{"compound": "Ba₂TiReO₆", "space_group": "No. 166", "method": "DFT (r2SCAN)", "site magnetic moment (max.) [μB]": 1.18, "μ_0M_s [T]": 0.00, "absolute value of the spin polarization at EF [%]": 0.0, "energy by which FM order is favored over the best competing order [meV per magnetic atom]": -49.4}
{"compound": "demicheleite-(Cl) (BiSCl)", "method": "hybrid DFT (HSE06)", "computed minimum vertical gap between the valence and conduction bands [eV]": 2.65, "expt.": "band gap 1.89 eV (experimental value quoted from Springer Materials)"}
{"compound": "double perovskite LiLa₂RuO₆", "method": "DFT (r2SCAN)", "site magnetic moment (max.) [μB]": 1.55, "μ_0M_s [T]": 0.00, "energy by which FM order is favored over the best competing order [meV per magnetic atom]": -16, "expt.": "ordered moment 2.2 μB (for Ru, give or take 0.2, by neutron diffraction)"}
{"compound": "ZnS2O7", "space_group": "C2", "method": "DFT (PBE)", "E_f [eV/atom]": -1.25}
{"compound": "α-NaOH", "space_group": "Cmcm", "system": "compare: structure", "method": "DFT (PBE)", "Eg (PBE) [eV]": 2.83}
{"compound": "CaFeO₂", "space_group": "No. 113", "method": "PBEsol+DMFT at 600 K, paramagnetic", "largest equal-time local moment ⟨m_z²⟩^(1/2) from dynamical mean-field theory (DMFT) [μB]": 3.84, "largest long-time local moment (z component, paramagnetic DMFT) [μB]": 3.8, "paramagnetic bandgap Eg calculated with DMFT [eV]": 2.0}
{"compound": "NaAg2TaTe4", "space_group": "I-42m", "method": "r2SCAN+rVV10", "cell volume per atom [Å³/atom]": 30.3}
{"compound": "Rb₂CrH₄", "space_group": "No. 123", "method": "DFT (r2SCAN)", "ρ_calc [g/cc]": 2.48, "signed distance to the hull of all other phases (positive above) [meV atom⁻¹]": 106, "cohesive energy of the solid [eV/atom]": 2.21}